| Formula | Symmetry | System | Theory | Result | measured |
|---|---|---|---|---|---|
| rhombohedral Ti₃La₄O₁₂ | #148 | point defect Sn_Ti (site 2 of 2), sublattice concentration 1/6 | HSE06 | lattice constant a 5.584 Å; lattice constant c 26.21 Å; mean distance from the doped site to its 6 nearest neighbours 2.053 Å; change in volume per atom 1.579 % | - |
| orthorhombic Al₄ScLa | #51 | point defect Cd_Al (site 1 of 3), sublattice concentration 1/16 | r2SCAN | lattice constant a 5.524 Å; lattice constant b 5.615 Å; lattice constant c 7.892 Å; mean distance from the doped site to its 6 nearest neighbours 2.783 Å; change in volume per atom 1.141 % | - |
| tetragonal GaAgSc₂ | #123 | - | r2SCAN | lattice constant a 3.340 Å; lattice constant c 6.933 Å | - |
| triclinic MgP₂H₁₀O₁₀ | #2 | - | r2SCAN+D3(BJ) | lattice constant a 5.079 Å; lattice constant b 6.533 Å; lattice constant c 7.043 Å | - |
| hexagonal ZrSe | #194 | - | r2SCAN | lattice constant a 3.523 Å; lattice constant c 7.433 Å; density 7.074 g/cm³; mean distance to the nearest neighbour 2.755 Å; mean distance from Se to its 6 nearest neighbours 2.755 Å | - |
| Hf3Sb | P1 | As substituting for Sb, 1 in 8 | r2SCAN | lattice constant a 5.625 Å; lattice constant b 8.406 Å; lattice constant c 8.377 Å; mean distance from the doped site to its 9 nearest neighbours 2.845 Å; change in volume per atom -1.246 % | - |
| tetragonal SnAuMg₂ | #123 | - | r2SCAN | lattice constant a 3.259 Å; lattice constant c 7.784 Å; density 7.317 g/cm³; mean distance to the nearest neighbour 2.917 Å; shortest distance between two atoms 2.807 Å | - |
| trigonal Ga₃PdCa₃Ge₂ | #157 | point defect Si_Ge, sublattice concentration 1/6 | r2SCAN | lattice constant a 6.929 Å; lattice constant c 4.369 Å; mean distance from the doped site to its 9 nearest neighbours 2.899 Å; change in volume per atom -0.334 % | - |
| A15 RhCr₃ | - | - | r2SCAN | lattice constant a 4.586 Å; density 8.913 g/cm³; mean distance to the nearest neighbour 2.361 Å; mean distance from Rh to its 12 nearest neighbours 2.564 Å | a = 4.674 Å (β A15, annealed 450 h at 1020 °C) |
| Ba2In2O5 | Ima2 | - | r2SCAN | lattice constant a 16.71 Å; lattice constant b 6.136 Å; lattice constant c 5.983 Å | a = 16.754, b = 6.105, c = 5.973 Å (diffraction, on the paper's own axes) |
| tetragonal AlZr₂Sc | #123 | point defect Hf_Zr, 12.5% Hf doping | r2SCAN | lattice constant a 4.371 Å; lattice constant c 4.379 Å; mean distance from the doped site to its 12 nearest neighbours 3.086 Å; change in volume per atom -0.330 % | - |
| tetragonal MoW₈ | #139 | - | r2SCAN | lattice constant a 9.496 Å; lattice constant c 3.170 Å | - |